Calculated properties

MnCoIn (I4mm) / PET-OMat-S (machine-learned potential) / shear modulus (VRH average): 51.18 GPa / E_VRH: 132.9 GPa / elastic stiffness constant C11: 151.1 GPa / elastic stiffness constant C12: 85.35 GPa / elastic stiffness constant C13: 93.77 GPa / elastic stiffness constant C33: 138.2 GPa
VPt2S2Se4 (P-3m1), no spin / rev-vdW-DF2 / density of states within about 0.4 eV of the Fermi energy: 0.639 states/eV per atom / energy difference E − EFM (reference initialized as FM): 262.1 meV per V atom
BaPbPCl (R3m) / r²SCAN / Debye temperature from elastic constants: 160.8 K
Nb₂WMoCo₈ (No. 156) / HSE12 / computed VBM–CBM gap: 0.00 eV
LiCoN (No. 31) / PBEsol+DMFT / computed VBM–CBM gap: 0.00 eV
In4Te2SeS (R3m) / DFT-LDA / formation energy from the elements: -0.41 eV atom⁻¹
Ti₃Pd₄ (No. 139) / vdW-DF-cx / mean atomic volume: 15.2 A^3/atom
RbLiGeF6 (P312), +3% biaxial strain in the (11-20) plane, other dimensions held / HSE06+BSE / binding energy of the lowest Q = 0 exciton: 3.251 eV / lowest dipole-allowed exciton energy: 6.129 eV / lowest photon energy hν with α ≥ 10 μm⁻¹: 5.955 eV / R(589 nm): 3.109 % / refractive index n (λ = 589 nm): 1.428
ordered In₀.₇₅Al₀.₂₅Sb (No. 42) / HSE / cell length a: 9.120 angstrom / b: 9.118 angstrom / cell length c: 12.88 angstrom / volumetric mass density: 5.322 g/cm3 / mean distance to the closest neighbouring atom: 2.738 angstrom
ordered Zn₀.₂Cd₀.₈Se (No. 82) / r²SCAN-L / formation energy from the elements: -0.72 eV atom⁻¹
LiNi3C (Pm-3m) / PBEsol+DMFT / largest long-lived d-shell local moment in the paramagnetic state: 0.126 μB / highest instantaneous on-site magnetic moment of the d electrons: 1.032 μB / quasiparticle mass enhancement: 1.397
MnSb2O6 (P42/mnm) / HSE (remark: not the ground state) / max. atomic spin moment ms: 4.560 μB [experimental value: MnSb2O6 (P321): ordered moment = 4.12 μB (for Mn, 6 K, neutron powder diffraction)]
Ti5WRe4 (P4/mmm), at 4 GPa / r²SCAN / computed VBM–CBM gap: 0.00 eV
HfCoCu₄ (No. 216) / MACE-MPA-0 (machine-learned potential) / mean atomic volume: 13.1 A^3/atom
Ni2Se3S (C2/m), +0.75% biaxial strain in the (010) plane / r²SCAN+D3(BJ) / mean atomic volume: 17.4 A^3/atom
LuHOSe (No. 11) / HSE (remark: doubtful) / hole conductivity effective mass (directional harmonic mean): 0.723 m_0